GeO8Te2 in Cc, no. 9, wavelength: 266, thickness: 1200, diameter: 40, bias: 3, gap: HSE06, bands: semilocal by AMSET (on r2SCAN's bands) -> μn (photodiode) 60.9 cm²/Vs, photodiode hole mobility μh 3.2 cm²/Vs
Al7GaTe12 in Pm, no. 6 by r2SCAN+rVV10 -> shear modulus 18 GPa, modulus of elasticity 46 GPa
NaGdMnTiO6 in Pc, (010) surface by DFT-r2SCAN -> VBM depth below vacuum 6.33 eV
As2S4Si in C2, no. 5 by DFT-r2SCAN -> clamped-ion permittivity ε∞ computed with the r2SCAN functional 5.86
PbPd in P63/mmc, no. 194 by DFT-r2SCAN -> volume 22.0 Å³/atom
2H-S2V by r2SCAN+rVV10 -> shear modulus 29 GPa, modulus of elasticity 73 GPa
NaLi3Cu2Sn2 in R3m by DFT-r2SCAN -> shear modulus 32 GPa, modulus of elasticity 79 GPa
BiS2Tl in R-3m, no. 166 by DFT-r2SCAN -> volume 27.3 Å³/atom; vs observed: volume 26.59 Å³/atom (295 K, diffraction)
Al2AsGe4Y3Zn2(0001) surface in R3m, no. 160 by DFT-r2SCAN -> E_surf 0.63 J/m²
CuLa3O6 in P2/m, no. 10 by r2SCAN+U -> κL along a at room temperature (BTE, r2SCAN+U) 6.40 W/(m·K), b-axis lattice thermal conductivity κl at room temperature from Boltzmann transport theory at the r²SCAN+U level 6.22 W/(m·K), phonon thermal conductivity in the c direction at room temperature from the BTE with r2SCAN+U force constants 5.53 W/(m·K), lattice thermal conductivity along the most conductive direction at room temperature (BTE, r2SCAN+U) 6.46 W/(m·K), Λ50 (r2SCAN+U phonon BTE, 300 K) 33.8 nm, average lattice thermal conductivity of the isotopically pure crystal at room temperature (BTE, r2SCAN+U) 6.00 W/(m·K)
IrSiV in F-43m, no. 216 by DFT-r2SCAN -> shear modulus 89 GPa, modulus of elasticity 234 GPa
HfPdZr2 in Cmcm, no. 63 by PBEsol, from the Fermi surface -> average plasma frequency 2.53 eV
Al2Nb6O11 in P-3m1, no. 164 by DFT-HSE06 -> magnetic moment per atom 0.00 μB/atom
CdMgN12Zr8 in P2/m, no. 10 by DFT-r2SCAN -> E_form -1.59 eV per atom
ScAg3In2 in P63/mmc by DFT-r2SCAN -> spectral bandwidth of optical hyperbolicity 0.00 eV, chroma C* 2, L* colour parameter 81, a* 0.00, b* component in CIE L*a*b* color space 2, minimum plasma frequency over polarization directions 4.50 eV
BeP2 in P21/c, no. 14 by DFT-r2SCAN -> E_form -0.39 eV per atom
Ba2Pb5Te2 in P4/nmm, no. 129 by r2SCAN+rVV10 -> volume 36.8 Å³/atom
B2Ba3FLiO11Ta2 in Amm2, no. 38 by DFT-r2SCAN -> crystallographic density Dx 6.10 g/cm³, decomposition energy (negative if stable) 28 meV per atom, cohesive energy Ec 6.54 eV per atom
As2Ga4S3 in Cmc21, no. 36 by r2SCAN+rVV10 -> E_form -0.63 eV per atom
Cr2Mg2O14P3V in P1, no. 1 by r2SCAN+U -> calculated E_gap 1.59 eV
LiO5PTi in Pnma, no. 62 by DFT-r2SCAN -> bulk modulus B 111 GPa
InO3Ra in Pm-3m, no. 221 by DFT-r2SCAN -> volume 15.7 Å³/atom
AgAl2P5 in I-42m, no. 121 by HSE06+D3 -> calculated min. direct gap 1.86 eV, calculated Eg^SOC 1.53 eV, crystallographic density Dx 3.44 g/cm³, decomposition energy (negative if stable) 77 meV per atom
P4Se3 in Pnma, no. 62 by r2SCAN+rVV10 -> volume 28.2 Å³/atom